First-principles data

| Compound | Symmetry | System | Theory | Remark | Result | experiment |
|---|---|---|---|---|---|---|
| CN | P63mc | - | DFT-HSE06 | - | calculated band gap 0.00 eV | - |
| C26H16Se2 | #14 | - | HSE06+D3 | - | mean distance from the Se site to its 2 nearest neighbours 1.881 Å | - |
| UCo4Ga | F-43m | - | DFT-HSE06 | - | energy of formation 0.25 eV per atom | - |
| Ni7Zn | #225 | - | MACE-MPA-0 (machine-learned potential) | - | energy of formation -0.05 eV per atom | - |
| LaPtCuIn2 | #129 | - | PET-OMat-S (machine-learned potential) | - | volume 22.6 Å³ per atom | - |
| Al2NP | #51 | - | SCAN | doubtful: the cells may differ in a second way, such as a distortion that only some of them made, so their differences needn't come from the stated change | calculated smallest direct gap 0.715 eV | - |
| In3Al2N3P2 | #8 | - | PET-OMat-S (machine-learned potential) | without LO-TO splitting | top optical phonon 648 cm⁻¹ | - |
| TaWRuNi5 | #38 | - | DFT-r2SCAN | - | density of states within about 0.2 eV of the Fermi level 0.623 states/eV per atom | - |
| La8As4Sb3P | #139 | +3% uniaxial strain along [001] | PBE0 | - | calculated band gap 0.43 eV | - |
| VHg | Pm-3m | - | AM05 | not the ground state; doubtful | energy of formation 0.46 eV per atom | - |
| Mg2TiSiN4 | #31 | - | vdW-DF-cx | doubtful: it includes the strain energy of another functional's geometry | energy of formation -1.46 eV per atom | - |
| SnSi8C | R3m | -0.8% uniaxial strain along [11-20] | DFT (LDA) | - | density of states within about 0.2 eV of the Fermi level 0.114 states/eV per atom | - |
| Heusler FeCo2Ge | #225 | -3% biaxial strain in the (110) plane | PBEsol+DMFT | - | largest lasting moment of a d shell in the paramagnet 2.510 μB; largest instantaneous moment of a d shell 2.714 μB | - |
| Hf2V2SiGe | I4mm | - | DFT-PBEsol | - | density of states within about 0.2 eV of the Fermi level 0.509 states/eV per atom | - |
| Pb2AlTaO6 | #123 | - | evGW@r²SCAN | - | calculated smallest direct gap 3.239 eV; median energy of the optical transitions 8.155 eV | - |
| tungsten ditelluride (WTe2) | #187 | -1.5% biaxial strain in the (0001) plane | rev-vdW-DF2 | - | energy relative to the unstrained cell 5.607 meV/atom; mean in-plane stress, positive in tension -2.318 GPa | - |
| IrSn4 | Ccce | -1% uniaxial strain along [001] | DFT-PBEsol | - | volume 22.6 Å³ per atom | unstrained IrSn4 (I41/acd): volume 22.66 Å³/atom (diffraction) |
| In4AlP3Sb2 | #119 | - | MACE-MPA-0 (machine-learned potential) | - | elastic constant C44 33.45 GPa; Poisson's ratio (Hill average) 0.313; Vickers hardness (empirical estimate) 3.766 GPa; longitudinal speed of sound in a polycrystal 4.406 km/s; transverse speed of sound in a polycrystal 2.299 km/s; elastic Debye temperature 249.4 K | - |
| C34H22S4 | C2/m | at 1 GPa | HSE06+D3(BJ) | - | mean electron mass 1.62 electron masses | - |
| HfMoSiC3 | #156 | - | DFT-PBEsol | - | energy of formation 0.11 eV per atom | - |
| 21H-silicon carbide | #156 | +2% biaxial strain in the (0001) plane, other dimensions held | DFT-PBEsol | - | calculated smallest direct gap 2.596 eV | unstrained SiC (cubic, F-43m): smallest direct gap 6.0 eV (300 K) |
| LiScHf2O6 | #146 | - | vdW-DF | - | energy of formation -3.55 eV per atom | - |
| S | P3121 | - | DFT-PBEsol | doubtful | lattice constant a 4.436 Å | - |
| Ta4Ru2NiAl9 | #99 | -4.5% biaxial strain in the (001) plane | DFT-PBEsol | - | density of states within about 0.4 eV of the Fermi level 0.594 states/eV per atom; energy relative to the unstrained cell 41.44 meV/atom; mean in-plane stress, positive in tension -10.94 GPa | - |